DFT results

orthorhombic ordered Ge<sub>0.25</sub>Si<sub>0.75</sub>O<sub>2</sub> in Immm, #71 | GGA-PBE | calculated density 4.659 g/cm^3 | mean distance to the closest neighbouring atom 1.789 Å | lattice parameter a 6.060 Å | lattice parameter b 6.103 Å | unit-cell parameter c 10.98 Å
tetragonal CdAlS<sub>2</sub>F in P4/mmm, #123 | GGA-PBEsol | calculated density 4.597 g/cm^3 | mean distance to the closest neighbouring atom 2.261 Å | lattice parameter a 4.713 Å | unit-cell parameter c 3.618 Å | ⟨d<sub>NN</sub>⟩ (Cd site, 22-fold coordination) 3.394 Å
KDyS2 in R-3m | GGA-PBE | calculated density 4.191 g/cm^3 | mean distance to the closest neighbouring atom 2.885 Å | lattice parameter a 4.063 Å | unit-cell parameter c 22.10 Å | ⟨d<sub>NN</sub>⟩ (K site, 6-fold coordination) 3.217 Å [lab value: a = 4.032 Å (single crystal, single-crystal X-ray diffraction)]
Al3C2Si in P63/mmc | GGA-PBEsol | calculated density 3.139 g/cm^3 | mean distance to the closest neighbouring atom 2.164 Å | lattice parameter a 3.006 Å | unit-cell parameter c 17.99 Å | first-shell ⟨d⟩ at the Al site 2.076 Å